Computed values

V2WGaB5 (P-6m2) was studied in DFT-PBE, where its volume equals 9.6 Å³/atom.
Within DFT-r2SCAN, Au1 La3 Sb2 Te3 (Pmmn) is found to have a volume of 30.7 Å³/atom.
Within DFT-r2SCAN, Rb3SeBr (R-3m) is found to have a volume of 46.6 Å³/atom.
Ga1 O6 Ta1 Th1 (Cm) was studied in DFT-r2SCAN, where its volume equals 13.4 Å³/atom.
Within r²SCAN+rVV10, IrTeI (F-43m) is found to have a volume of 29.4 Å³/atom.
ThHg2 (P63/mmc) was studied in DFT-r2SCAN, where its volume equals 25.9 Å³/atom. When it is measured, the volume is 24.96 Å³/atom (diffraction).
Cl1 Li3 S3 Te1 (R3m) was studied in r²SCAN+rVV10, where its volume equals 22.5 Å³/atom.
Within DFT-r2SCAN, Al3 Er3 Ni1 Si2 (P-62m) is found to have a volume of 18.2 Å³/atom.
Ga1 O2 Tl1 (Ima2) was studied in DFT-r2SCAN, where its volume equals 15.7 Å³/atom.
Within DFT-r2SCAN, Ba1 H7 La2 (I4/mmm) is found to have a volume of 14.9 Å³/atom.
Within DFT-PBE, Ga2 Gd1 Pd1 (Cmcm) is found to have a volume of 19.1 Å³/atom.
Cs2MnF5 (Cmc21) was studied in r²SCAN+U+rVV10, where its volume equals 21.0 Å³/atom.
B1 F1 N2 Sr2 (Pnma) was studied in DFT-r2SCAN, where its volume equals 16.4 Å³/atom. When B1 F1 N2 Sr2 (Pnma) is measured, the volume is 16.40 Å³/atom (diffraction).
Within DFT-r2SCAN, Hf1 Pt2 Sn1 (P6_3/mmc) is found to have a volume of 18.6 Å³/atom.
Within HSEsol, Cl9 K3 W2 (P6_3/m) is found to have a volume of 25.7 Å³/atom. In experiments on it, the volume is 25.86 Å³/atom (diffraction).
As1 O4 Sb1 (P2_1/m) was studied in DFT-PBE, where its volume equals 16.8 Å³/atom. Experimentally, As1 O4 Sb1 (P21/m) has a volume of 14.65 Å³/atom (diffraction).
Within DFT-r2SCAN, Gd2 Lu1 Pt2 (C2/m) is found to have a volume of 24.4 Å³/atom.
Re2O5F (P4/mmm) was studied in DFT-PBE, where its volume equals 13.9 Å³/atom.
TiNi2Be (Fm-3m) was studied in DFT-r2SCAN, where its volume equals 11.1 Å³/atom.
Within r²SCAN+rVV10, Cs2PdI6 (Fm-3m) is found to have a volume of 40.0 Å³/atom.
Co1 Mg1 O6 Sr2 (Fm-3m) was studied in DFT-r2SCAN, where its volume equals 11.4 Å³/atom.
Br2 I1 V1 (C2/c) was studied in r²SCAN+rVV10, where its volume equals 30.5 Å³/atom.
H2 Nb1 O6 U1 (P2_1) was studied in r²SCAN+rVV10, where its volume equals 12.0 Å³/atom.
Ag1 Co1 F5 (P2/m) was studied in r²SCAN+U, where its volume equals 14.0 Å³/atom. In experiments on Ag1 Co1 F5 (C2/c), the volume is 13.41 Å³/atom (293 K, diffraction).